First-principles data

| Crystal | Symmetry | System | Functional | Remark | Result | measured |
|---|---|---|---|---|---|---|
| Rb2KCu3AsP | R3m | - | DFT-PBEsol | - | conduction-band effective mass 0.45 m₀ | - |
| O2Sn | P42/nmc | - | PET-MAD-S 1.6 (machine-learned potential) | - | atomic volume 11 Å^3/atom | O2Sn (P42/mnm): volume = 11.92 Å³/atom (diffraction) |
| GeTi3 | Cmcm | - | DFT-r2SCAN | - | ρ 5.639 g/cm3; mean nearest-neighbor separation 2.720 Å; unit-cell edge length a 5.461 Å; cell parameter along the b axis 10.24 Å; c-axis lattice parameter 4.555 Å; average distance d_avg from Ge to the 12 nearest atoms 2.820 Å | - |
| Cu2Ni3Pt3Rh2Ta2 | R3m | superlattice with a 1 + 1 repeat | DFT-PBEsol | - | ΔHf -0.2 eV atom⁻¹ | - |
| IrPtSi2 | P21/c | superlattice with a 2 + 2 repeat | MACE-MPA-0 (machine-learned potential) | - | atomic volume 15 Å^3/atom | - |
| ordered GaAs0.5P0.5 | Pmc21 | superlattice with a 1 + 1 repeat | r2SCAN-L | - | conduction-band effective mass 0.18 m₀ | - |
| CPY10 | R-3m | superlattice with a 1 + 1 repeat | N12 | doubtful: it includes the strain energy of another functional's geometry | ΔHf -0.2 eV atom⁻¹ | - |
| Br2Cl2LiTl | Cm | superlattice with a 1 + 1 repeat | vdW-DF3-opt1 | - | ΔHf -1.2 eV atom⁻¹ | - |